Calculated properties

Formula; Symmetry; System; measured; Theory; Remark; Highest optical phonon frequency at Γ [cm-1]
Co2FeSi; Fm-3m; +1.5% biaxial strain in the (001) plane; -; DFT-r2SCAN; without LO-TO splitting; 325
SrFe2F6; P-31m; -; -; DFT-PBEsol; without LO-TO splitting; 449
HfSnTe4; I-4; -; -; PET-OMAD-S (machine-learned potential); without LO-TO splitting; 193
c-BAs; -; -; highest zone-centre phonon 697.7 cm⁻¹ (zinc blende, single crystal, Raman spectroscopy); DFT-r2SCAN; without LO-TO splitting; 697
MgSnAs2; Pna2_1; on the lattice of MgGeAs2; -; PET-MAD-S 1.6 (machine-learned potential); without LO-TO splitting; 344
Cu2P; Fm-3m; -; -; DFT-PBEsol; without LO-TO splitting; 293
Mg2ZnNi; P4/mmm; -; -; PET-OMat-S (machine-learned potential); without LO-TO splitting; 309
CdNi2Si2; I4/mmm; -; -; PET-OMat-S (machine-learned potential); without LO-TO splitting; 466
hcp Ag; P63/mmc; +6.75% shear strain between [0001] and [11-20]; -; DFT-HSE06; without LO-TO splitting; 167
Pd2PtAl; P4/mmm; -; -; SG4; without LO-TO splitting; 339
Ni4BP; P4/mmm; -; -; DFT-PBEsol; without LO-TO splitting; 523
Ti2W2CN; I-4m2; -; -; DFT-PBEsol; without LO-TO splitting; 707
LaNiCu2; R3m; -; -; PET-OMat-S (machine-learned potential); without LO-TO splitting; 234
Zr2MoSi6; C222; -; -; DFT-PBEsol; without LO-TO splitting; 400
Na2HgSiS4; I-42m; -3% uniaxial strain along [110]; -; HISS; without LO-TO splitting; 566
TiMoCN; P-3m1; -; -; PET-MAD-S 1.6 (machine-learned potential); without LO-TO splitting; 658
Ga2AlBP4; P-42m; -; -; PET-OMat-S (machine-learned potential); without LO-TO splitting; 577
ferroelectric LiNbO3; -; -; LiNbO3 (R-3): highest zone-centre phonon 738 cm⁻¹ (powder, Raman scattering); DFT-r2SCAN; without LO-TO splitting; 889
BaScSiF; P4/nmm; +1.5% biaxial strain in the (100) plane; -; DFT-HSE06; without LO-TO splitting; 317
Mn2CoGe; F-43m; -; -; DFT-HSE06; "doubtful: the run may have ended in a false, metastable or unconverged electronic or spin state; without LO-TO splitting"; 268
Sn3InO; Pm-3m; +1% biaxial strain in the (001) plane; -; SevenNet-l3i5 (machine-learned potential); without LO-TO splitting; 85
GdSnC; P4/nmm; on the lattice of GdSnO; -; MACE-MPA-0 (machine-learned potential); without LO-TO splitting; 427
Bi2Te3; P2_1/m; -; Bi2Te3 (R-3m): highest zone-centre phonon 134 cm⁻¹ (single crystal, 298 K, A1g Raman mode, bulk, Raman spectroscopy); DFT-HSE06; without LO-TO splitting; 143
CsRbHOCl; P1; +0.75% biaxial strain in the (001) plane; -; MACE-MPA-0 (machine-learned potential); without LO-TO splitting; 3693
KNa2Au3SbP; R3m; -; -; DFT (LDA); without LO-TO splitting; 338
NbGa; Cmcm; -; -; DFT-HSE06; without LO-TO splitting; 304
InAl5; P4/mmm; -; -; PET-OMAD-S (machine-learned potential); without LO-TO splitting; 291
InAlB2P4; Pmm2; at 5 GPa; -; DFT-r2SCAN; without LO-TO splitting; 683
Pt8Cu; I4/mmm; -; -; EAM (force field); without LO-TO splitting; 184
Y6WO12; R-3; -3% biaxial strain in the (11-20) plane; -; DFT-PBEsol; without LO-TO splitting; 822
cubic TiAl3; -; +1% biaxial strain in the (001) plane; -; DFT-PBEsol; without LO-TO splitting; 348
LiInTe2; P-3m1; +1.5% uniaxial strain along [11-20]; -; DFT-HSE06; without LO-TO splitting; 241